DFT results

K₂LiSb [Cmcm, no. 63] by r²SCAN → lattice constant a 10.54 angstrom, lattice parameter b 8.639 angstrom, lattice constant c 6.266 angstrom
TaW₄Si₁₀ [I4/mmm, no. 139], Ge-on-Si substitution (site 5 of 5), 5% Ge doping by r²SCAN → lattice constant a 3.226 angstrom, lattice constant c 39.48 angstrom, mean dopant-site bond length (CN = 10) 2.675 angstrom, per-atom volume change ΔV/V0 0.586 %
Pt₁₃Ni₃ [Amm2, no. 38], Co-on-Ni substitution (next to 2 Ni and 10 Pt), substitution level 1/6 by PBEsol → lattice constant a 7.689 angstrom, lattice parameter b 7.704 angstrom, lattice constant c 7.730 angstrom, mean dopant-site bond length (CN = 12) 2.694 angstrom, per-atom volume change ΔV/V0 0.081 %
TaW2N3 [P3m1], C substituting for N (site 3 of 6), 1 in 24 by PBEsol → lattice constant a 2.981 angstrom, lattice constant c 18.71 angstrom, mean dopant-site bond length (CN = 4) 2.089 angstrom, per-atom volume change ΔV/V0 0.335 %
Ti₂MnPt₂PdAl₂ [P-4m2, no. 115] by PBEsol → lattice constant a 4.094 angstrom, lattice constant c 6.732 angstrom
Cs₂CoSiO₄ [Cmc2₁, no. 36] by r²SCAN → lattice constant a 5.816 angstrom, lattice parameter b 12.48 angstrom, lattice constant c 8.141 angstrom; vs lab value: a = 5.825, b = 12.433, c = 8.157 Å (diffraction, on the paper's own axes)
K2TaRuO6 [Fm-3m], Mo substituting for Ta, 1 in 4 by r²SCAN (remark: not the ground state) → lattice constant a 7.862 angstrom, mean dopant-site bond length (CN = 6) 1.936 angstrom, per-atom volume change ΔV/V0 -0.980 %
Ti₂Sn₃S₄Se₆ [Cm, no. 8] by r²SCAN+D3(BJ) → lattice constant a 22.41 angstrom, lattice parameter b 3.661 angstrom, lattice constant c 8.876 angstrom, volumetric mass density 4.961 g/cm^3, mean nearest-neighbour distance 2.543 angstrom, lattice parameter β (conventional cell) 104.3 degrees